We ran rVV10 on hexagonal NbSe8W3 (P-6m2) and found that its average volume per atom is 21.7 Å³/atom.

When antifluorite Be2Si (-1% biaxial strain in the (001) plane) is calculated with GGA-PBEsol, the average volume per atom is 12.0 Å³/atom.

When trigonal Cd3SeTe2 (P3m1) (+2% uniaxial strain along [0001]) is calculated with bond-order (force field), the average volume per atom is 32.0 Å³/atom.

In experiments on Pt (Fm-3m), the volume is 15.09 Å³/atom (diffraction). When face-centered cubic Pt is calculated with GGA-PBE, the average volume per atom is 15.6 Å³/atom.

We ran GGA-PBE on tetragonal Co2Fe3Ni (P4/mmm) and found that its average volume per atom is 11.5 Å³/atom.

When rhombohedral CdMgS2 (R3m) (+1.5% biaxial strain in the (0001) plane) is calculated with PBE+D4, the average volume per atom is 24.1 Å³/atom.

In experiments on CuInO2 (R-3m), the volume is 13.60 Å³/atom (diffraction). We ran GGA-PBE on CuInO2 (P4mm) and found that its average volume per atom is 13.1 Å³/atom.

As measured, unstrained O2Si (Fd-3m) has a volume of 15.04 Å³/atom (diffraction). We ran PET-OMAD-S (machine-learned potential) on beta-cristobalite O2Si (Fd-3m) (-1.2% uniaxial strain along [001]) and found that its average volume per atom is 17.1 Å³/atom.

We ran GGA-PBE on rhombohedral Al2GaInO6 (R3) (+0.8% biaxial strain in the (0001) plane) and found that its average volume per atom is 10.1 Å³/atom.

When orthorhombic Fe5Ni (Cmmm) (-1.5% biaxial strain in the (001) plane) is calculated with PET-OMat-S (machine-learned potential), the average volume per atom is 11.3 Å³/atom.

We ran rigid-ion Morse (force field) on tetragonal GeO8SiZr2 (I-4) and found that its average volume per atom is 10.2 Å³/atom.

We ran GGA-PBE on Mn2Cu3Ni3 (P-4m2) and found that its average volume per atom is 11.9 Å³/atom.

We ran r²SCAN on monoclinic Al2MoW (C2/m) and found that its average volume per atom is 15.2 Å³/atom.

When PbTiO2Se (P4/mmm) is calculated with SevenNet-0 (machine-learned potential), the average volume per atom is 16.4 Å³/atom.

We ran r²SCAN on cubic MoTa (Pm-3m) (+1.5% biaxial strain in the (111) plane) and found that its average volume per atom is 16.9 Å³/atom.

Experimentally, GeO4Zr (I41/a) at ambient pressure has a volume of 10.41 Å³/atom (diffraction). When monoclinic GeO4Zr (P2_1/m) (at 6 GPa) is calculated with MACE-MPA-0 (machine-learned potential), the average volume per atom is 11.2 Å³/atom.